Compound, Space group, System, experiment, Method, Volume [Å³/atom]
TlF, P63/m, -, TlF (Pma2): volume 20.52 Å³/atom (diffraction), r2SCAN+rVV10, 23.5
Cs₂HfSe₃, "Cmcm, No. 63", -, -, r²SCAN, 37.6
Cu₂ZnTe₃, "Imm2, No. 44", -, -, r2SCAN+rVV10, 25.6
Na2CdGeS4, Pc, -, -, GGA-PBE, 26.2
Mn₂Ni₂N, "P4/mmm, No. 123", -, -, r²SCAN, 11.1
ThIn, "Pbcm, No. 57", -, volume 29.22 Å³/atom (diffraction), r²SCAN, 29.5
NbReOs₂, "P4/mmm, No. 123", -, -, r²SCAN, 15.1
BaCdO₂, "Pnma, No. 62", -, volume 16.86 Å³/atom (diffraction), r²SCAN, 16.9
Ce₃SiCl₂, "Immm, No. 71", -, -, r²SCAN, 25.8
KLa₂GaS₅, "I4/mcm, No. 140", -, -, r2SCAN+rVV10, 24.2
SrSmFeO₄, "I4mm, No. 107", -, -, r2SCAN+U, 13.1
NpOsPt, "Cm, No. 8", -, -, GGA-PBE, 18.4
Y₂TaReN₆, "Pmn2₁, No. 31", -, -, r²SCAN, 15.0
CuTaSe₂, "P6₃mc, No. 186", -, -, r²SCAN, 18.6
K₃SbS₄, "I4̄3m, No. 217", -, K3SbS4 (Cmc21): volume 29.12 Å³/atom (diffraction), r²SCAN, 29.1
LaGdAu, Amm2, -, -, r²SCAN, 29.3
K₂PtBr₄, "P4/mmm, No. 123", -, -, rev-vdW-DF2, 33.0
Rb₂NiO₃, "C2/c, No. 15", -, -, r2SCAN+U, 16.6
IrOs2O6, P42/mnm, -, -, GGA-PBEsol, 10.5
CsTlTe, Pnma, -, -, GGA-PBE, 45.6
MgBe(BH4)4, P-4, -, -, r2SCAN+rVV10, 7.1
Nb₂Ir₂BeGa₂, "P4̄m2, No. 115", -, -, r²SCAN, 15.7
LiPt₂O₃, "R3̄m, No. 166", -, -, r²SCAN, 13.9
Li6LaGe2, R-3m, no spin, -, r2SCAN+rVV10, 21.2